DFT results

LDA predicts that NaAu2 (Fd-3m) (-1.5% biaxial strain in the (001) plane) has a D(EF) of 0.223 states/eV per atom, an elastic strain energy of 3.350 meV/atom and a mean biaxial stress (tension positive) of -1.894 GPa.
PW91 gives NiTi2S2Se2 (#12) a D(EF) of 0.328 states/eV per atom.
GGA-PBEsol predicts that 4H-Cu (P63/mmc) (+1.5% uniaxial strain along [11-20]) has a D(EF) of 0.301 states/eV per atom, a mean Fermi velocity ⟨vF⟩ of 9.977 10⁵ m/s, an elastic strain energy of 1.001 meV/atom and a σ (uniaxial, tension positive) of 2.347 GPa.
PW91 gives Li2In3Sn2Pb (#47) ((001) in-plane biaxial strain of +1.5%) a D(EF) of 0.447 states/eV per atom and a mean biaxial stress (tension positive) of 0.404 GPa.
GGA-PBE predicts that tetragonal BaNi2As2 has a D(EF) of 0.765 states/eV per atom.
GGA-PBE gives TiTa (#166) a D(EF) of 1.487 states/eV per atom and a mean Fermi velocity ⟨vF⟩ of 4.319 10⁵ m/s.
GGA-PBEsol gives PdNi3Ge4 (Pm) (at 15 GPa) a D(EF) of 0.241 states/eV per atom.
GGA-PBEsol gives bcc Mo a D(EF) of 0.585 states/eV per atom and a mean Fermi velocity ⟨vF⟩ of 8.199 10⁵ m/s.
GGA-PBEsol gives Zr3N (R-3c) (-2.25% biaxial strain in the (0001) plane, other dimensions held) a D(EF) of 0.840 states/eV per atom, an elastic strain energy of 19.32 meV/atom and a mean biaxial stress (tension positive) of -8.142 GPa.
r²SCAN predicts that Gd3CeO4 (#38) (at a pressure of 15 GPa) has a D(EF) of 0.530 states/eV per atom, a spin polarisation near the Fermi level of 66.46 % and a maximum site-projected spin moment of 6.979 Bohr magnetons.
GGA-PBE predicts that InGaNAs (#156) has a D(EF) of 0.334 states/eV per atom and a mean Fermi velocity ⟨vF⟩ of 4.458 10⁵ m/s.
LDA predicts that 1T-PtSe2 (#164) has a D(EF) of 0.272 states/eV per atom and a mean Fermi velocity ⟨vF⟩ of 4.141 10⁵ m/s.
r²SCAN gives TaMoCN (Cm) (on the lattice of TaNbCN) a D(EF) of 0.123 states/eV per atom.
GGA-PBEsol gives Ba2HgFeS4 (#123) ((110) in-plane biaxial strain of -0.5%) a D(EF) of 0.307 states/eV per atom, a spin polarisation near the Fermi level of -74.74 %, a maximum site-projected spin moment of 2.711 Bohr magnetons, an elastic strain energy of 0.342 meV/atom and a mean biaxial stress (tension positive) of -0.378 GPa.
LAK predicts that RuNiAl2 (#123) (+2.4% axial strain in the [001] direction) has a D(EF) of 0.349 states/eV per atom and a mean Fermi velocity ⟨vF⟩ of 5.189 10⁵ m/s.
r²SCAN gives AlB2 (#191) (cell parameters taken from MgB2) a D(EF) of 0.131 states/eV per atom.
r²SCAN gives Zr2CN (#123) (+2.25% axial strain in the [100] direction) a D(EF) of 0.235 states/eV per atom, a mean Fermi velocity ⟨vF⟩ of 8.350 10⁵ m/s, an elastic strain energy of 8.064 meV/atom and a σ (uniaxial, tension positive) of 9.133 GPa.
GGA-PBE predicts that Ni6PSn2 (#189) has a D(EF) of 0.265 states/eV per atom, an arithmetic mean of the Voigt and Reuss shear moduli of 43.49 GPa, a Young's modulus (Voigt–Reuss–Hill average) of 118.5 GPa, a second-order elastic constant C11 of 213.7 GPa, a second-order elastic constant C12 of 121.4 GPa and a second-order elastic constant C13 of 117.2 GPa.
GGA-PBEsol predicts that TiZrGe (#63) (biaxially strained by +2.4% in the (001) plane, cell otherwise fixed) has a D(EF) of 1.276 states/eV per atom, an elastic strain energy of 18.94 meV/atom and a mean biaxial stress (tension positive) of 6.850 GPa.
r²SCAN+D3(BJ) predicts that CuZnH3 (#221) (at a pressure of 12 GPa) has a D(EF) of 0.168 states/eV per atom.
LDA gives Fe3Cu4In (#47) (cell parameters taken from Fe3Rh4In) a D(EF) of 1.011 states/eV per atom, a spin polarisation near the Fermi level of -67.51 % and a maximum site-projected spin moment of 2.680 Bohr magnetons.
r²SCAN gives Ni (#194) a D(EF) of 1.339 states/eV per atom, a mean Fermi velocity ⟨vF⟩ of 2.616 10⁵ m/s, a spin polarisation near the Fermi level of -77.57 % and a maximum site-projected spin moment of 0.818 Bohr magnetons. Experimentally, Ni (Fm-3m) has an ordered moment of 0.6 μB (for Ni, reduced to saturation at 0 K).
vdW-DF-cx gives AuHgPb8 (C222) (-1.5% biaxial strain in the (010) plane) (remark: doubtful) a D(EF) of 0.386 states/eV per atom.
r²SCAN gives SrZrFe4 (#216) (at a pressure of 12 GPa) a D(EF) of 0.953 states/eV per atom, a spin polarisation near the Fermi level of -66.51 % and a maximum site-projected spin moment of 2.370 Bohr magnetons.
GGA-PBEsol gives Cs2AuAsCl6 (P4/mmm) (remark: doubtful: the k-mesh, or the interpolation on it, may be too coarse) a D(EF) of 0.122 states/eV per atom.
GGA-PBE gives Ta2NbSi6 (#21) (at a pressure of 5 GPa) a D(EF) of 0.351 states/eV per atom.
r²SCAN predicts that PtAsCu6 (#225) has a D(EF) of 0.347 states/eV per atom, an arithmetic mean of the Voigt and Reuss shear moduli of 47.57 GPa, a Young's modulus (Voigt–Reuss–Hill average) of 130.0 GPa, a second-order elastic constant C11 of 201.7 GPa, a second-order elastic constant C12 of 142.3 GPa and a second-order elastic constant C44 of 65.23 GPa.
GGA-PBEsol predicts that rock-salt ScP (Fm-3m) has a D(EF) of 0.129 states/eV per atom, an arithmetic mean of the Voigt and Reuss shear moduli of 66.26 GPa, a Young's modulus (Voigt–Reuss–Hill average) of 164.1 GPa, a second-order elastic constant C11 of 241.6 GPa, a second-order elastic constant C12 of 35.86 GPa and a second-order elastic constant C44 of 48.99 GPa.
GGA-PBE gives CSi3 (#115) (at a pressure of 6 GPa) a D(EF) of 0.138 states/eV per atom.
PW91 gives MgCuSe2 (#156) (under +4.5% shear between [11-20] and [0001]) a D(EF) of 0.608 states/eV per atom and a mean Fermi velocity ⟨vF⟩ of 3.213 10⁵ m/s.
r²SCAN predicts that anti-CdI2-type Ta2C (biaxially strained by +2.4% in the (0001) plane, cell otherwise fixed) has a D(EF) of 0.238 states/eV per atom and a mean Fermi velocity ⟨vF⟩ of 4.637 10⁵ m/s.
WC predicts that InGaSbAs (#160) has a D(EF) of 0.097 states/eV per atom.